Task: estimate the LDA result for delafossite AgInO2 (remark: doubtful: the gap is so narrow that the bands may be crossed or inverted).
Answer: theoretical band gap 0.13 eV
Experimentally, it has an optical gap of 1.9 eV (optical onset).

Task: estimate the r2SCAN+D3(BJ) result for NbW2MoS8 [P3m1] (-1% biaxial strain in the (0001) plane).
Answer: theoretical band gap 0.00 eV

Task: estimate the LAK result for RuO2 [#225].
Answer: theoretical band gap 1.22 eV
When RuO2 (phase not stated) is measured, the band gap is 0 eV (metallic, no gap).

Q: What does PBEsol0 give for alpha-Sn [#227]?
A: The theoretical band gap is 0.50 eV.
As measured, it has a band gap of 0.0 eV (α (gray tin), zero-gap).

Task: estimate the PBE+D3(BJ) result for Ag3CuAl8 [#21] ((001)-plane biaxial strain: +1.6%).
Answer: theoretical band gap 0.00 eV

Q: What does GGA-PBEsol give for SbAlAs2 [#156] (keeping the GaAlAs2 lattice)?
A: The theoretical band gap is 0.00 eV.

Q: What does GLLB-SC give for an ultrathin sheet of HgSbSeS2 (under an in-plane biaxial strain of +3.2%)?
A: The theoretical band gap is 2.42 eV.

Task: estimate the GW (G0W0@PBE) result for c-BN (under uniaxial strain of -1.2% in the [110] direction).
Answer: theoretical band gap 6.00 eV
As measured, unstrained BN (zincblende, F-43m) has a band gap of 6.4 eV (300 K, indirect).

Task: estimate the HSE06 result for an ultrathin sheet of InCr3O4Cl4.
Answer: theoretical band gap 3.65 eV

Task: estimate the LDA result for GeBiSbTe4 [R-3m] (+2% uniaxial strain along [1-100], other dimensions held).
Answer: theoretical band gap 0.33 eV
Measurements on unstrained GeBiSbTe4 (trigonal, R-3m) find a band gap of 0.2 eV.

Q: What does TPSS give for Th2Sb2TeSe [#11] (pressurized to 3 GPa)?
A: The theoretical band gap is 0.00 eV.

Task: estimate the HSE06@PBE result for MgZnO2 [#115].
Answer: theoretical band gap 3.61 eV
Experimentally, MgZnO2 (alloy, P63mc) has a band gap of 4.5 eV (film).

Q: What does HSE06 give for InSc2AlO6 [R3] (+1% biaxial strain in the (0001) plane)?
A: The theoretical band gap is 5.32 eV.

Q: What does HSE06 give for alpha-BiB3O6 (under uniaxial strain of -0.8% in the [001] direction)?
A: The theoretical band gap is 5.25 eV.
Experimentally, unstrained BiB3O6 (C2) has a band gap of 4.55 eV (single crystal).

Q: What does r²SCAN give for PbSn3Se8 [#65]?
A: The theoretical band gap is 0.00 eV.

Task: estimate the LDA result for defect chalcopyrite ZnGa2S4 (under uniaxial strain of +0.5% in the [100] direction).
Answer: theoretical band gap 2.19 eV

Q: What does LDA give for SiC [#156]?
A: The theoretical band gap is 1.79 eV.
When SiC (8H, P63mc) is measured, the band gap is 2.86 eV (indirect, exciton gap).

Task: estimate the vdW-DF-cx result for Zr2Ti2NbN5 [Immm].
Answer: theoretical band gap 0.00 eV

Q: What does PBE0@PBE give for PHF2 [#19] ((001)-plane biaxial strain: -1%)?
A: The theoretical band gap is 4.84 eV.

Task: estimate the GGA-PBE result for Ge3SiO8 [#3] (strained +1.5% in shear between [001] and [010]).
Answer: theoretical band gap 2.10 eV

Task: estimate the GGA-PBEsol result for B1 MgTe.
Answer: theoretical band gap 0.38 eV
Measurements on MgTe (phase not stated) find a band gap of 3.5 eV (approximate value).

Task: estimate the PBE0 result for SnSi3C4 [#25].
Answer: theoretical band gap 2.41 eV

Task: estimate the GGA-PBE result for YNbO4 [#13] (Pc starting geometry).
Answer: theoretical band gap 3.39 eV
In experiments on YNbO4 (monoclinic fergusonite, C2/c), the band gap is 4.55 eV (powder, UV-vis diffuse reflectance).

Task: estimate the RPBE result for Pb5S4Se [I-4m2].
Answer: theoretical band gap 1.01 eV